compound & symmetry & case & functional & remark & result & observed \\
\hline
CuHg2AlTeS3 & P1 & - & HISS+SOC & - & calculated minimum direct band gap 1.651 eV; hole effective mass m$_h$* harmonically averaged over directions 0.345 m₀ & - \\
K$_2$AgSb & Cmcm & -2.25% axial strain in the [100] direction & B3PW91 & - & calculated minimum direct band gap 2.377 eV; energy difference ΔE with respect to the unstrained lattice 2.114 meV/atom; uniaxial stress (tension positive) -0.852 GPa & - \\
Lu2SSe2 & Immm & - & MS2 & - & calculated minimum direct band gap 1.681 eV & - \\
half-Heusler HfCoBi & - & - & HSE06 & - & calculated minimum direct band gap 1.974 eV & - \\
TlPF$_4$ & C2 & - & r2SCAN & - & calculated minimum direct band gap 4.406 eV & - \\
Ba2SrH3O3Br3 & R3 & +2% uniaxial strain along [11-20] & DD-r2SCANH & - & calculated minimum direct band gap 7.095 eV & - \\
MgCd$_5$S$_6$ & Cm & - & HSE06 & - & calculated minimum direct band gap 2.444 eV & - \\
Bi$_2$Se$_3$ & P$\bar{4}$2$_1$c & - & HSE06 & - & calculated minimum direct band gap 1.454 eV & Bi2Se3 (tetradymite, R-3m): band gap = 0.27 eV (298 K) \\
Sc$_2$SnGeO$_7$ & Cm & - & RS-DDH & - & calculated minimum direct band gap 6.446 eV & - \\
chalcopyrite LiInTe$_2$ & - & (110)-plane biaxial strain: +1.6% & B1WC & - & calculated minimum direct band gap 2.175 eV & unstrained LiInTe2 (chalcopyrite, I-42d): band gap = 1.46 eV \\
Sr$_2$Ta$_2$O$_7$ & Cmcm & [100], [001] shear strain component = +1.12% & evGW0@r2SCAN & - & calculated minimum direct band gap 5.036 eV & unstrained Sr2Ta2O7 (Cmcm): band gap = 4.5 eV \\
ordered Zr$_{0.5}$Ti$_{0.5}$O$_2$ & I4$_1$md & - & TPSSh & - & calculated minimum direct band gap 3.538 eV & Zr0.5Ti0.5O2 (alloy, Pbcn): band gap = 3.65 eV (diffuse reflectance at room temperature) \\
LiLaS$_2$ & P$\bar{3}$m1 & - & PBEsol & - & calculated minimum direct band gap 2.186 eV & - \\
SrHfP2O8 & P-3 & - & HISS+SOC & - & calculated minimum direct band gap 7.085 eV; hole effective mass m$_h$* harmonically averaged over directions 2.000 m₀; Hill-averaged shear modulus G$_H$ 45.90 GPa; VRH Young's modulus 114.6 GPa; c$_{11}$ 185.3 GPa; c$_{12}$ 88.11 GPa & - \\
Rb$_2$NaInF$_6$ & I4/m & (110)-plane biaxial strain: +3.6% & HISS+SOC & - & calculated minimum direct band gap 8.702 eV & - \\
Ga2AlP2N & I-4m2 & - & HSE06 & - & calculated minimum direct band gap 1.528 eV & - \\
In$_6$NP$_4$As & P3m1 & at 2 GPa & r2SCAN50 & - & calculated minimum direct band gap 1.998 eV & - \\
YCdInO$_4$ & R3m & at the lattice parameters of ScCdInO$_4$ & HSE06 & - & calculated minimum direct band gap 2.903 eV & - \\
CsHI$_2$ & I4/mcm & - & sX-LDA & - & calculated minimum direct band gap 4.344 eV; hole effective mass m$_h$* harmonically averaged over directions 0.781 m₀ & - \\
NbRhSi & F$\bar{4}$3m & at the lattice parameters of NbRhGe & r2SCAN & - & calculated minimum direct band gap 1.104 eV & - \\
Cs2LiAuF6 & I4/mmm & +6.75% shear strain between [110] and [001] & DD-r2SCANH & - & calculated minimum direct band gap 6.336 eV & - \\
LiH$_2$I & Pmmn & - & HSE06+D3 & - & calculated minimum direct band gap 5.647 eV & - \\
Rb$_2$ZnCl$_2$Br$_2$ & I4/mmm & - & PBEsol & - & calculated minimum direct band gap 2.994 eV & - \\
Li$_2$HgSiSe$_2$Te$_2$ & Fmm2 & [010], [100] shear strain component = +1.2% & DSH+SOC & - & calculated minimum direct band gap 1.618 eV & - \\
TiSn$_3$S$_3$Se$_5$ & P3m1 & +1.6% uniaxial deformation along [1$\bar{1}$00], cell otherwise fixed & rVV10 & doubtful: the cells may differ in a second way, such as a distortion that only some of them made, so their differences needn't come from the stated change & calculated minimum direct band gap 0.417 eV & - \\
Sr4SbPBr2 & I-4m2 & at 4 GPa & DD-PBE0 & - & calculated minimum direct band gap 1.635 eV & - \\
Ir$_2$SbAsSe$_2$ & P2$_1$ & -2.25% axial strain in the [001] direction & r2SCAN0 & - & calculated minimum direct band gap 2.917 eV & - \\
Li$_2$CuP & F$\bar{4}$3m & at the lattice parameters of Li$_2$CuAs & TASK & - & calculated minimum direct band gap 2.173 eV & - \\
Al$_2$SSe$_2$ & Imm2 & - & MN12-SX & - & calculated minimum direct band gap 3.327 eV & - \\
KCdIrH$_6$ & F$\bar{4}$3m & - & DSH & - & calculated minimum direct band gap 5.366 eV & - \\
Al$_3$NPAs & Imm2 & - & r2SCAN0 & - & calculated minimum direct band gap 2.147 eV & - \\
Al$_7$N$_2$P$_5$ & R3m & at the lattice parameters of Ga$_7$N$_2$P$_5$ & HISS & - & calculated minimum direct band gap 1.525 eV & - \\